{"compound": "ScRhSn", "space_group": "P63/mmc", "method": "r²SCAN", "ε1 at 633 nm": 1.3, "ε2 at 633 nm": 15}
{"compound": "TiZn12", "space_group": "I4/mmm", "method": "r²SCAN", "ΔEf [eV/atom]": -0.1}
{"compound": "AgPuO4", "space_group": "C2/m", "method": "r2SCAN+U", "volume [Å3/atom]": 14}
{"compound": "V2O5", "space_group": "C2/m", "observed": "V2O5 (Pmmn): field gradient asymmetry = 0.04 (for V, by nuclear magnetic resonance, on a single crystal), quadrupole coupling = 0.805 MHz (for V, for ⁵¹V, by nuclear magnetic resonance, on a single crystal)", "method": "r²SCAN", "EFG tensor eigenvalue Vzz for V [×10²¹ V/m²]": -1.18, "η of the EFG at V": 0.65, "magnitude of e²qQ/h at the V site [MHz]": 1.49, "maximum vanadium nuclear quadrupole resonance (NQR) frequency [MHz]": 0.305}
{"compound": "Ca2NiZn2", "space_group": "C2/m", "method": "r²SCAN", "PDOS(EF) of calcium 3d orbitals per eV per atom of Ca": 0.53, "PDOS(EF) of nickel 3d orbitals per eV per atom of Ni": 0.50, "PDOS(EF) of zinc 3d orbitals per eV per atom of Zn": 0.008}
{"compound": "Sc4C2BiSb", "space_group": "P-6m2", "method": "r²SCAN", "volume [Å3/atom]": 18}
{"compound": "Ta2CoRh5", "space_group": "Pbam", "method": "r²SCAN", "5d orbital population per Ta atom (occupied states)": 3.8, "occupied Ta 5d band centre relative to EF [eV]": -3.36, "3d orbital population per Co atom (occupied states)": 7.7, "occupied Co 3d band centre relative to EF [eV]": -2.35, "4d orbital population per Rh atom (occupied states)": 8.2, "occupied Rh 4d band centre relative to EF [eV]": -3.07}
{"compound": "Mn2Nb3VO12", "space_group": "Pc", "method": "r2SCAN+U", "shortest V–O bond length [Å]": 1.66, "shortest Nb–O bond length [Å]": 1.80, "shortest Mn–O bond length [Å]": 2.11}
{"compound": "KZn4(PO4)3", "space_group": "Pccn", "method": "r²SCAN", "mean Bader basin volume V_Bader of K [Å^3]": 18.9, "mean Bader basin volume V_Bader of Zn [Å^3]": 11.1, "mean Bader basin volume V_Bader of P [Å^3]": 2.8, "mean Bader basin volume V_Bader of O [Å^3]": 16.5}
{"compound": "Sr12Sn4N3", "space_group": "P4/mmm", "method": "r²SCAN", "magnetic polarization J [T]": 0.026, "spin polarization P at the Fermi energy [%]": -10}
{"compound": "NbFeB", "space_group": "Pnma", "method": "r²SCAN", "magnetic moment per atom [μB per atom]": 0.6}
{"compound": "Sr2NiIr3Sn4", "space_group": "P-4m2", "method": "r²SCAN", "PDOS(EF) of strontium 4d orbitals per eV per atom of Sr": 0.48, "PDOS(EF) of nickel 3d orbitals per eV per atom of Ni": 0.90, "PDOS(EF) of iridium 5d orbitals per eV per atom of Ir": 0.74, "PDOS(EF) of tin 5s orbitals per eV per atom of Sn": 0.062, "PDOS(EF) of tin 5p orbitals per eV per atom of Sn": 0.48}